Calculations on bct silicon (space group I4/mmm) with r2SCAN yield an atomic volume of 21.2 Å³ per atom. As measured, Si (Fd-3m) has a volume of 20.02 Å³/atom (diffraction).